Computed values

- zircon-type yttrium phosphate: HSE06@PBE calculated bandgap energy 8.1 eV; vs experimental value: optical gap = 8.55 eV (powder, 7 K, exciton peak in VUV luminescence excitation spectrum)
- diamond cubic tin, +2% [111] uniaxial strain: PET-OMat-S (machine-learned potential) (remark: without LO-TO splitting) ω_max(Γ) 176 1/cm; vs experimental value: Sn (diamond cubic (alpha-Sn), Fd-3m): highest zone-centre phonon = 198 cm⁻¹ (film, 300 K, Raman spectroscopy)
- trigonal Hg₂ZnTe₃ in P3m1: DFT (PBEsol) Hill-averaged shear modulus GH 16.14 GPa, E_Hill 43.13 GPa, elastic stiffness c11 68.01 GPa, elastic stiffness c12 32.35 GPa, elastic stiffness c13 29.28 GPa, elastic stiffness c33 76.78 GPa
- tetragonal GaAl₂N₃ in I4/mmm, -2.25% (100) biaxial strain: DFT (r2SCAN) V/N 8 A^3/atom
- MoTaC2 in R3m: DFT (r2SCAN) in-plane ρλ product 10.92 10⁻¹⁶ Ω m², ρ0λ along c 8.622 10⁻¹⁶ Ω m²
- hcp lanthanum: AM05 mean density of states in a window of roughly ±0.2 eV centred on EF 1.836 states/eV per atom, avg. Fermi velocity vF 3.345 10⁵ m/s
- tetragonal TiTaC₂ in P4/mmm: DFT (PBEsol) crystal density 10.03 g/cm^3, nearest-neighbor distance averaged over all atoms 2.184 angstrom, unit-cell parameter a 3.095 angstrom, c lattice constant 4.369 angstrom, mean bond length between the Ta site and its 6 nearest neighbours 2.187 angstrom
- L11 PtCu, 6 GPa: MACE-MPA-0 (machine-learned potential) V/N 14 A^3/atom
- tetragonal RhAgCu₂ in P4/mmm: DFT (r2SCAN) B0 169 GPa
- trigonal CaMg₂Sb₂ in P3̄m1, +1% (0001) biaxial strain, out-of-plane dimension fixed: WC calculated bandgap energy 0.7 eV
- sodium chloride, +0.75% (001) biaxial strain: DFT (r2SCAN) V/N 22 A^3/atom; vs experimental value: unstrained NaCl (Fm-3m): volume = 22.19 Å³/atom (diffraction)
- hexagonal AlRu in P6₃/mmc: DFT (PBEsol) calculated bandgap energy 0.0 eV; vs experimental value: AlRu (Pm-3m): band gap = 0 eV (metallic, no gap)